Computed values

crystal, symmetry, case, theory, remark, result, experiment
Heusler SnMnCo2, -, -, "BEEF-vdW, with its ensemble's spread", -, formation enthalpy -0.12 eV/atom, "formation enthalpy = -62.41 kJ/mol (powder, 298 K, high-temperature direct synthesis calorimetry)"
strontium bismuth niobium oxide, "Cmc2_1, No. 36", -, HSEsol, without LO-TO splitting, ω_max(Γ) 922 cm⁻¹, -
shcherbinaite (divanadium pentoxide), -, -, HSEsol, -, average volume per atom 12.7 Å^3/atom, "volume = 12.80 Å³/atom (292 K, diffraction)"
Rb4GeP4Se12, "Pca2_1, No. 29", -, vdW-DF3-opt2, -, formation enthalpy -0.53 eV/atom, -
Bi2SrO6, "P-31m, No. 162", r2SCAN-optimized structure, LC-ωPBE, -, computed Eg (direct) 8.08 eV, -
B2 RuTi, "Pm-3m, No. 221", r2SCAN-optimized structure, RPA, from hcp Ti, formation enthalpy -0.78 eV/atom, formation enthalpy = -154 kJ/mol (calorimetry)
ZnGdCsTe3, "Cmcm, No. 63", -, rev-vdW-DF2, -, formation enthalpy -1.12 eV/atom, -
double perovskite Ba2MgWO6, Fm-3m, -, HSEsol, the highest polar mode's, νTO(Γ) 613 cm⁻¹, -